Calculated properties

TiNbCo4Al2 [No. 25] was studied in RPBE, where its calculated band gap Eg equals 0.00 eV.
Rb2TeCl3Br3 [R3m] (on the lattice of K2TeCl3Br3) was studied in HSE03, where its calculated band gap Eg equals 2.66 eV.
ordered AlSe0.5S0.5 [No. 187] (+2.4% biaxial strain parallel to (0001)) was studied in PBE+D3(BJ), where its calculated min. direct gap equals 1.870 eV.
B2NP [No. 187] (external pressure of 2 GPa) was studied in PBE+D3, where its average electron effective mass equals 0.09 m_0.
Within PET-MAD-S 1.6 (machine-learned potential), nitratine (sodium nitrate) [No. 167] (external pressure of 3 GPa) is found to have an atomic volume of 11.2 Å³/atom. As measured, NaNO3 (R-3c) at ambient pressure has a volume of 12.69 Å³/atom (diffraction).
Within DFT-LDA, ordered Zr0.5Ti0.5N [No. 123] is found to have an E_form of -2.10 eV per atom.
ordered Mg0.5Zn0.5O [No. 6] ((010) biaxial strain, ε∥ = +2%, ε⊥ = 0) was studied in GGA-PBE, where its average electron effective mass equals 0.26 m_0.
Within EAM (force field), NiPt2 [Fm-3m] is found to have an atomic volume of 14.7 Å³/atom.